ordered BaTe0.25Se0.75 (space group R-3m) by DFT (r2SCAN) => volume per atom 38.4 A^3/atom
ordered W0.75Mo0.25 (space group Cmmm) by DFT (r2SCAN) => volume per atom 15.8 A^3/atom
Ba2Cu3S5 (space group Cmmm) by DFT (r2SCAN) => volume per atom 24.0 A^3/atom
Ca2Pt2Ga (space group Immm) by BEEF-vdW => volume per atom 22.0 A^3/atom
copper aluminium diselenide (space group P3m1) by r²SCAN+SOC => volume per atom 21.9 A^3/atom [experimental value: CuAlSe2 (I-42d): volume 21.54 Å³/atom (diffraction)]
Ge8SiC (space group Imm2), (001)-plane biaxial strain: -2.4% by vdW-DF-C09 => volume per atom 20.1 A^3/atom
Sr2Sc2O5 (space group P4/mmm) by hybrid DFT (HSE06) => volume per atom 14.5 A^3/atom
Sn2GeSi9 (space group P3m1), -1.2% uniaxial strain along [0001] by DFT (r2SCAN) => volume per atom 22.3 A^3/atom
Mg3CdSSeTe2 (space group Cm) by DFT-PBEsol => volume per atom 28.9 A^3/atom
MgGa2PbN4 (space group I-42m) by DFT (r2SCAN) => volume per atom 13.1 A^3/atom
LaYO2 (space group R-3m) by DFT (r2SCAN) => volume per atom 20.9 A^3/atom
gallium vanadate (space group I-4) by DFT (r2SCAN) => volume per atom 19.5 A^3/atom
MgPb2SnTe4 (space group P2/m) by r²SCAN+rVV10 => volume per atom 31.6 A^3/atom
PbSn5Se6 (space group C2/m) by SG4 => volume per atom 26.3 A^3/atom
LuPd2Ag (space group C2/m) by DFT-PBEsol => volume per atom 16.8 A^3/atom
PbCdSe2 (space group R-3m), uniaxial [0001] strain of +1% by PET-MAD-S 1.6 (machine-learned potential) => volume per atom 26.1 A^3/atom